Calculated properties

We ran MN12-SX on ZnCd$_2$Se$_3$ in P3m1, No. 156 and found that its calculated minimum direct energy gap is 1.520 eV. In the lab, ZnCd2Se3 (alloy, P63mc) shows a band gap of 1.99 eV (295 K, photoluminescence).

We ran LDA on HgCuSTe in R3m, No. 160 and found that its D(E) averaged from about 0.2 eV below to about 0.2 eV above E$_F$ is 0.538 states/eV per atom.

We ran HSE06 on Sr$_2$Au in Fm-3m, No. 225 (remark: without LO-TO splitting) and found that its highest Γ-point phonon frequency is 121 cm^-1.

When bismuth-I (ε_[1-100] = -1.5%, uniaxial) is calculated with PBEsol, the lowest ω$_{opt}$(Γ) (< 0 if imaginary) is 66.49 cm^-1.

We ran HSE06 on Ag$_2$ZnGa in Fmmm, No. 69 and found that its calculated band-gap energy is 0.00 eV.

We ran PBEsol on AlB2-type titanium diboride in P6/mmm, No. 191 (remark: doubtful: two programs disagree under PBEsol) and found that its bulk resistivity at room temperature is 6.4 μΩ·cm. As measured, TiB2 (P6/mmm) has a resistivity of 6.7 μΩ cm (single crystal, 298 K, 16.5 and 90 deg orientation to growth axis).

When Ti$_2$Co in I4/mmm, No. 139 is calculated with EAM (force field) (remark: without LO-TO splitting), the highest Γ-point phonon frequency is 272 cm^-1.

We ran HSE06 on TaPd$_2$Al in Cmmm, No. 65 and found that its D(E) averaged from about 0.4 eV below to about 0.4 eV above E$_F$ is 0.473 states/eV per atom and its maximum zone-centre vibrational frequency of the computational cell is 326.3 cm^-1.

When HfNi$_6$Sb in P4/mmm, No. 123 is calculated with PBEsol, the K$_0$ is 197 GPa.

We ran r2SCAN on ScIn$_4$GaN$_6$ in C2/m, No. 12 and found that its average volume per atom is 11.9 Å³ per atom.

We ran r2SCAN on BaSF in C2/m, No. 12 (remark: without LO-TO splitting) and found that its highest Γ-point phonon frequency is 496 cm^-1.

We ran HSE06+D3(BJ) on MgNbVO$_2$F$_8$ in Cm, No. 8 and found that its average volume per atom is 14.8 Å³ per atom.

We ran r2SCAN+rVV10 on SnGeSb2Se5 in R3m and found that its formation energy from the elements is -0.27 eV/atom.

We ran r2SCAN on Y$_2$S$_2$Se in Immm, No. 71 (applied [010]–[100] shear of +6.75%) and found that its average nearest-neighbor distance is 2.756 angstrom, its shortest bond length from S to its first coordination sphere is 2.727 angstrom and its longest S–X distance (X = first-shell neighbor) is 2.729 angstrom.

We ran PBEsol on NaSr$_2$InI$_2$Br$_4$ in P1, No. 1 (P = 1 GPa) (remark: without LO-TO splitting) and found that its highest Γ-point phonon frequency is 163 cm^-1.

When HfZr$_2$Rh in P4/mmm, No. 123 is calculated with PBEsol, the K$_0$ is 132 GPa.

We ran HSE06 on Pt$_5$Au$_4$ in I4/mmm, No. 139 and found that its formation energy from the elements is 0.04 eV/atom.

When Si$_6$GeCSn$_4$ in C2, No. 5 is calculated with PET-OMat-S (machine-learned potential), the K$_0$ is 69 GPa.

We ran rev-vdW-DF2 on Ca$_2$IrB in R3m, No. 160 (remark: doubtful: it includes the strain energy of another functional's geometry) and found that its formation energy from the elements is -0.40 eV/atom.

When NaMoAl2F6 in Fm-3m is calculated with r2SCAN+rVV10, the average volume per atom is 15.2 Å³ per atom.

We ran r2SCAN on yttrium disulfide (YS$_2$) in C2/m, No. 12 and found that its mean electronic dielectric constant ε$_∞$ is 6.216 and its n$_{avg}$ (long-wavelength limit, mean over directions) is 2.493.

We ran HSE06 on hcp magnesium in P6$_3$/mmc, No. 194 and found that its D(E) averaged from about 0.4 eV below to about 0.4 eV above E$_F$ is 0.328 states/eV per atom.

We ran LDA on hafnium diselenide (HfSe$_2$) in R-3m, No. 166 (biaxially strained by +3% in the (0001) plane) and found that its energy difference ΔE with respect to the unstrained lattice is 17.54 meV atom⁻¹ and its mean in-plane stress σ$_∥$ (positive = tensile) is 3.752 GPa.

When LaZr$_2$CoIr in Cmcm, No. 63 is calculated with PBEsol, the lowest ω$_{opt}$(Γ) (< 0 if imaginary) is 33.61 cm^-1.

We ran LDA on NaAgHgSiTe$_4$ in I-4, No. 82 and found that its hole effective mass m$_h$* harmonically averaged over directions is 0.392 mₑ.

When Zr$_3$Sn$_2$S$_5$Se$_5$ in P3m1, No. 156 is calculated with rVV10, the lowest ω$_{opt}$(Γ) (< 0 if imaginary) is 13.72 cm^-1.

When CrGeF6 in P-1 (on the lattice of CuGeF6) is calculated with r2SCAN, the magnetization M is 0.50 μ_B/atom.

We ran MACE-MPA-0 (machine-learned potential) on RuPt in P4/mmm, No. 123 (applied [100]–[001] shear of +5.4%) (remark: without LO-TO splitting) and found that its highest Γ-point phonon frequency is 188 cm^-1.

When RbInO$_2$ in R-3m, No. 166 (ε_[0001] = -1.5%, uniaxial) is calculated with LDA, the average volume per atom is 14.7 Å³ per atom.

We ran r2SCAN on ordered Ga$_{0.5}$Al$_{0.5}$Sb in Pmm2, No. 25 and found that its K$_0$ is 55 GPa.

We ran HSE06 on WRh2Al in P4/mmm (remark: doubtful: the average over energy may be far from the value at the Fermi level itself, and can even change the other way) and found that its D(E) averaged from about 0.2 eV below to about 0.2 eV above E$_F$ is 0.208 states/eV per atom and its Fermi velocity averaged over the Fermi surface is 8.764 10⁵ m/s.

When Mg$_3$Y$_6$Al$_2$In in Immm, No. 71 is calculated with PET-OMat-S (machine-learned potential), the lowest ω$_{opt}$(Γ) (< 0 if imaginary) is 55.38 cm^-1.